First-principles data

β-HgS (space group F-43m, No. 216) / Stillinger-Weber (force field) / volume 25.1 Å³ per atom [experiment: volume = 25.05 Å³/atom (diffraction)]
HfMoC (space group Pnma, No. 62), neutral Hf_i center, 24 atoms/cell / DFT-PBE / density of states within about 0.4 eV of the Fermi level 0.481 states/eV per atom
La2O3 (space group P-3m1, No. 164), neutral La_i center, (0001) biaxial strain ε = -1%, 30-atom cell, La-rich limit / DFT-PBE (remark: doubtful: it includes the strain energy of another functional's geometry) / formation energy 6.45 eV
alpha-cristobalite-like CO2 (space group P41212), neutral C vacancy, 24-atom cell / DFT-PBEsol / net spin moment of the cell 3.999 μB / largest spin moment on one atom 0.483 μB
Ac, (110) thin film, t ≈ 10 Å, outermost Ac atoms replaced with La / DFT (r2SCAN) / work function 2.95 eV
PbBrI (space group P3m1, No. 156) / PET-OMat-S (machine-learned potential) (remark: doubtful: it includes the strain energy of another functional's geometry) / formation energy -0.93 eV per atom
HfSi3O8 (space group C2, No. 5), neutral Si_i center, 24-atom cell, μ_i = μ_i(pure element) / DFT-PBEsol / formation energy 3.11 eV
Zr3NbO8 (space group Pmm2), neutral O vacancy (site 2 of 6), 24-atom cell / DFT (LDA) / mean outward shift of the defect site's first shell of neighbours -0.079 Å / largest shift of a host atom 0.315 Å
Fe3Sn (space group Fm-3m, No. 225), (110) face, film 8.4 angstroms in thickness / DFT (r2SCAN) / density of states within about 0.2 eV of the Fermi level 0.795 states/eV per atom / spin polarisation near the Fermi level -49.15 % / largest spin moment on one atom 2.877 μB
zincblende Si0.5Ge0.5 / GFN1-xTB (tight binding) / longitudinal speed of sound in a polycrystal 5.960 km/s / transverse speed of sound in a polycrystal 3.287 km/s / elastic Debye temperature 382.7 K
Ru3Sb (space group Pm-3m, No. 221), (111) face, film 4.5 angstroms in thickness / MACE-MPA-0 (machine-learned potential) / surface energy 1.25 J/m²
CsCl-type LiAg (space group Pm-3m), (110) surface, 8.8 Å film / DFT-PBEsol / mean distance to the nearest neighbour 2.678 Å / distance between the film's outermost nuclei 7.155 Å / shortest distance between two atoms 2.633 Å
LiCo3O6 (space group C2/m, No. 12), neutral V_Co center (site 1 of 2), 30 atoms/cell / DFT-PBEsol / mean outward shift of the defect site's first shell of neighbours 0.131 Å / largest shift of a host atom 1.581 Å
rocksalt ZrN, O_N center, 1 in every 16 substituted / DFT (r2SCAN) / substitution energy -1.47 eV
ordered Mg0.5Zn0.5Te (space group P3m1, No. 156), (11-20) face, film 6.7 angstroms in thickness / PBE0@PBE / calculated smallest direct gap 3.758 eV
ZnGaAl (space group R-3m) / DFT-PBEsol / formation energy 0.04 eV per atom
ordered In0.5Al0.5Sb (space group R3m, No. 160), neutral In_i center, 28-atom cell, μ_i = μ_i(pure element) / DFT-PBEsol (remark: doubtful) / formation energy 1.51 eV
Ni2O3 (space group R-3c), (0001) surface, 6.6 Å film / DFT-PBE / surface energy 0.80 J/m²
ordered Ge0.5SiSn0.5C (space group P3m1, No. 156), neutral Si_Sn center (site 2 of 2), 36 atoms/cell / DFT (r2SCAN) / mean outward shift of the defect site's first shell of neighbours -0.225 Å / largest shift of a host atom 0.239 Å
WC-type VC, (11-20) face, film 5.6 angstroms in thickness / DFT (r2SCAN) / density of states within about 0.2 eV of the Fermi level 0.535 states/eV per atom / spin polarisation near the Fermi level 33.29 % / largest spin moment on one atom 0.678 μB
ZrTaC2 (space group P4/mmm) / DFT-PBE (remark: doubtful) / density of states within about 0.4 eV of the Fermi level 0.289 states/eV per atom / energy of mixing from TaC and ZrC in the Fm-3m structure -5.642 meV/atom
IrCoNiSi6 (space group I4mm, No. 107) / DFT-PBE / volume 13.9 Å³ per atom
NbSi2C3 (space group P3m1, No. 156), P_C center (next to 1 Nb and 3 Si), 1 in every 12 substituted / DFT (r2SCAN) / lattice constant a 3.190 Å / lattice constant c 8.258 Å / mean distance from the doped site to its 4 nearest neighbours 2.250 Å / change in volume per atom 4.199 %
AgCuAl3 (space group P3m1, No. 156) / DFT-PBEsol (remark: without LO-TO splitting) / highest zone-center phonon frequency 336 cm⁻¹
ordered Sn0.5Ge0.5S2 (space group P2/m, No. 10) / PBE+D3(BJ) / volume 20.9 Å³ per atom
γ-GaSe (space group R3m, No. 160), atomically thin sheet, 3L / PBE+D3(BJ) / cleavage energy 0.31 J/m²
wurtzite AlAs (space group P63mc), (10-10) surface, 10.4 Å film / LAK (remark: doubtful: it includes the strain energy of another functional's geometry) / surface energy 0.79 J/m²
ZnSiN2 (space group P3m1), In substituting for Si, under -0.75% of biaxial strain in the (0001) plane (on the ordered crystal's own axes), 11.1% In / DFT-PBE (remark: doubtful) / net spin moment of the cell 0.321 μB / largest spin moment on one atom 0.024 μB
Co2NiSi6 (space group I4/mmm), (100) surface, 3.8 Å film / DFT (LDA) / work function 4.88 eV
NiAs-type NiS, (10-10) face, film 11.9 angstroms in thickness / DFT-PBE / surface energy 0.44 J/m²
ordered Ba0.5Sr0.5Zr0.5Ti0.5O3 (space group I-4, No. 82), (100) face, film 5.7 angstroms in thickness / DFT-PBEsol / electron affinity 1.35 eV
Hf3Nb3C5 (space group Cm, No. 8) / DFT (LDA) / density of states within about 0.4 eV of the Fermi level 0.296 states/eV per atom